First-principles data

HSE run on tetragonal zinc(II) selenide (ZnSe) in P4₂/mnm, -0.75% isotropic strain within the (100) plane finished: electron band mass = 0.14 m₀; vs lab value: unstrained ZnSe (F-43m): electron mass = 0.17 m_e
GGA-PBEsol run on YTaN2O in P4mm (remark: doubtful: it relaxed to a cell whose proportions differ from the given one's by over 8%) finished: V/N = 13.3 A^3/atom
r²SCAN run on tetragonal Al₅InAg in P4/mmm, lattice fixed to that of AgInGa₅ finished: ⟨dNN⟩ = 2.873 Å, mean first-shell distance at the Al site = 2.886 Å
Tersoff (force field) run on 87R-carborundum in R3m, +2.4% isotropic strain within the (112̄0) plane finished: strain energy = 19.81 meV per atom, mean biaxial stress (tension positive) = 12.55 GPa
SCAN run on trigonal NiPtCoSi₆ in P3m1 finished: calculated band gap Eg = 0.00 eV
rVV10 run on triclinic C₁₄N₂H₆SeS in P1, external pressure of 6 GPa (remark: doubtful: the cell isn't fully relaxed; without LO-TO splitting) finished: maximum zone-center phonon frequency (no LO-TO splitting) = 3229 1/cm
r²SCAN+rVV10 run on InZnI3 in C2/m finished: V/N = 38.1 A^3/atom
vdW-DF-C09 run on Mg4Sc5Ni in P4/mmm finished: V/N = 21.2 A^3/atom
GGA-PBEsol run on trigonal Al₂PSb in P3m1 finished: stiffness matrix element C33 = 137.1 GPa, stiffness matrix element C44 = 26.66 GPa, Poisson's ratio from the Hill-averaged bulk and shear moduli = 0.280, HV (empirical estimate) = 5.120 GPa, polycrystalline longitudinal elastic wave velocity vl = 5.633 km s⁻¹, transverse elastic wave velocity in the polycrystal = 3.113 km s⁻¹
r²SCAN run on tetragonal CrB in I41/amd, at 15 GPa finished: volumetric change = -4.114 %
optB86b-vdW run on PbTiAs2O8 in P-3 (remark: doubtful) finished: electron band mass = 2.51 m₀
vdW-DF3-opt1 run on LiMgPdPb in F-43m finished: V/N = 17.8 A^3/atom